First-principles data

RPBE//rev-vdW-DF2 gives MoOF₄ in P2₁/c (remark: not checked against measurements; has imaginary modes) a ΔH_f (from solid Mo and O₂ gas and F₂ gas) of -2.38 eV atom⁻¹.
r2SCAN+rVV10//rev-vdW-DF2 predicts that cubic TiBr₄ (remark: not checked against measurements) has a ΔH_f (from solid Ti and Br₂ gas) of -1.58 eV atom⁻¹.
rev-vdW-DF2 predicts that cubic Ti₂C (remark: not checked against measurements) has a ΔH_f of -0.70 eV atom⁻¹.
Experiment gives TiO (phase not stated) a formation enthalpy of -519.7 kJ/mol (298 K). r2SCAN+rVV10//rev-vdW-DF2 gives TiO in P6̄2m (remark: not checked against measurements) a ΔH_f of -2.88 eV atom⁻¹.
In the lab, ScN (Fm-3m) shows a formation enthalpy of -285 kJ/mol, or -1.48 eV/atom (298 K). rev-vdW-DF2 gives rock-salt ScN (remark: not checked against measurements) a ΔH_f of -2.11 eV atom⁻¹.
RPBE//rev-vdW-DF2 gives Hf₅Si₄ in P4₁2₁2 a ΔH_f of -0.77 eV atom⁻¹.
Measurements on Mo2N (I41/amd) find a formation enthalpy of -81.89 kJ/mol (powder, 298 K, combustion calorimetry). RPBE on r2SCAN geometries gives Mo₂N in I4₁/amd a ΔH_f of -0.14 eV atom⁻¹.
rev-vdW-DF2 gives Sc₃P₂ in Pnma (remark: not checked against measurements) a ΔH_f (from solid Sc and black phosphorus) of -1.35 eV atom⁻¹.
Experiment gives WCl4 (C2/m) a formation enthalpy of -443 kJ/mol (298 K). optB88-vdW//rev-vdW-DF2 gives WCl₄ in C2/m (remark: not checked against measurements; has imaginary modes) a ΔH_f of -1.10 eV atom⁻¹.
r2SCAN+rVV10//rev-vdW-DF2 predicts that Ir4Si5 in P21/m has a ΔH_f of -0.70 eV atom⁻¹.
In experiments on V5O9 (P-1), the formation enthalpy is -3380.4 kJ/mol (298 K). rev-vdW-DF2 predicts that Magnéli phase V₅O₉ (remark: not checked against measurements; open d shells are described poorly without a U) has a ΔH_f of -2.51 eV atom⁻¹.
In the lab, TaB2 (P6/mmm) shows a formation enthalpy of -209.3 kJ/mol (hexagonal). r2SCAN+rVV10//rev-vdW-DF2 gives AlB2-type TaB2 in P6/mmm (remark: not checked against measurements) a ΔH_f of -0.69 eV atom⁻¹.
Measurements on NiSi (Pnma) find a formation enthalpy of -83.9 kJ/mol (298 K). rev-vdW-DF2 predicts that B31 NiSi has a ΔH_f of -0.49 eV atom⁻¹.
rev-vdW-DF2 predicts that Sc₃P in Pnma (remark: not checked against measurements) has a ΔH_f (from solid Sc and black phosphorus) of -0.85 eV atom⁻¹.
As measured, Ti6O11 (P-1) has a formation enthalpy of -5248.1 kJ/mol (298 K). optB88-vdW//rev-vdW-DF2 predicts that Magnéli phase Ti6O11 in P-1 (remark: not checked against measurements; has imaginary modes; open d shells are described poorly without a U) has a ΔH_f of -3.28 eV atom⁻¹.
In the lab, HfAl (Cmcm) shows a formation enthalpy of -79.79 kJ/mol (direct synthesis calorimetry). rev-vdW-DF2 gives CrB-type HfAl a ΔH_f of -0.40 eV atom⁻¹.